DFT (PBE) run on NiCoSi2 (100) surface (space group P2_1, no. 4), 8.9 Å thick finished: work function = 4.93 eV
HSE06@PBE run on wurtzite SiGe (space group P6_3mc, no. 186) finished: calculated band gap = 0.97 eV [lab value: Si0.5Ge0.5 (alloy, amorphous): optical gap = 1.43 eV (film, hydrogenated a-Si,Ge:H, about 50 at.% Ge, magnetron sputtered, Tauc plot)]
DFT (PBEsol) run on ScAlCO (space group P63mc) finished: lattice constant a = 3.237 Å, lattice constant c = 10.16 Å
HSE06 hybrid DFT run on rock-salt SnSe (space group Fm-3m), (001) surface, 12.0 Å film finished: calculated smallest direct gap = 1.078 eV [lab value: bulk SnSe (orthorhombic (GeS-type, Pnma)): smallest direct gap = 1.07 eV (single crystal, 20 K, photoreflectance)]
MACE-MPA-0 (machine-learned potential) run on In2AlScO6 (space group R3, no. 146) finished: bulk modulus = 170 GPa
rev-vdW-DF2 run on ZnSnS2 (space group R3m), sheet, 1 layer (remark: doubtful) finished: electron affinity = 4.50 eV
TPSS run on cubic indium mononitride (110) surface, 8.9 Å thick finished: electron affinity = 4.61 eV [lab value: InN (P63mc): electron affinity = 5.7 eV]
DFT-LDA run on Cr2Nb2CN (space group P4mm, no. 99) finished: elastic constant C33 = 565.3 GPa, elastic constant C44 = 126.2 GPa, Poisson's ratio (Hill average) = 0.263, longitudinal speed of sound in a polycrystal = 8.289 km/s, transverse speed of sound in a polycrystal = 4.703 km/s, elastic Debye temperature = 702.4 K
DFT (PBE) run on α-Zr (space group P63/mmc) finished: resistivity times mean free path, ρλ (along c) = 10.60 10⁻¹⁶ Ω m²
DFT (PBEsol) run on NbTaCN (11-20) surface (space group R3m, no. 160), 6.3 Å thick finished: mean distance to the nearest neighbour = 2.086 Å, distance between the film's outermost nuclei = 4.758 Å, shortest distance between two atoms = 2.024 Å
DFT (PBE) run on β-trisilicon tetranitride (0001) surface, 5.8 Å thick finished: ionization potential = 6.17 eV
HSE06 hybrid DFT run on 3R-molybdenum(IV) selenide, freestanding sheet, layer number N = 1 (remark: doubtful: the step to a band edge, which was taken from another method's bands, may not hold here) finished: electron affinity = 3.60 eV